Crystal, Symmetry, System, Method, Result, experiment
PbHfO3, R3m, -, GW (G0W0 from PBE), computed lowest direct band-gap energy E_dir 3.739 eV, "PbHfO3 (perovskite, Pbam): band gap = 3.4 eV (optical measurement)"
cubic antiperovskite Ca3SnO, -, -, HSE06 hybrid DFT, computed lowest direct band-gap energy E_dir 0.452 eV, -
PtNi2, Immm, "-3% uniaxial strain along [100], other dimensions held", PET-OMat-S (machine-learned potential), strain energy per atom 13.69 meV per atom; uniaxial stress σ (positive in tension) -12.36 GPa, -
TaSnSe4, P-3m1, -, DFT (PBEsol), electronic DOS in a window of about ±0.2 eV centered on the Fermi energy 0.343 states/eV per atom, -
B2 RuAl, -, -, PET-OMat-S (machine-learned potential), cell volume per atom 14 Å³/atom, volume = 13.39 Å³/atom (diffraction)
LaAlO3, I4/mcm, +3% biaxial strain in the (001) plane, revTPSS, computed electronic band gap 3.8 eV, "unstrained LaAlO3 (R-3c): band gap = 5.6 eV (single crystal, optical measurement)"
TiF2Br2, Cmmm, -, PBE+D3(BJ), harmonic mean of the directional hole effective masses 1.091 m0, -
ScTiInC, P-6m2, -, PET-OMat-S (machine-learned potential), bulk modulus B0 97 GPa, -
HgZnPI, Pmm2, +1% biaxial strain in the (001) plane, mBJ, computed electronic band gap 2.1 eV, -
SnS2, Fd-3m, -, DFT (PBE), computed electronic band gap 1.2 eV, "SnS2 (hexagonal, P-3m1): band gap = 2.22 eV (300 K)"
Rb2BaMgP2O8, P-3m1, -, HSE06@PBE, computed electronic band gap 7.1 eV, -
Ca6PSbCl6, P4/mmm, -, PET-OMAD-S (machine-learned potential), bulk modulus B0 39 GPa, -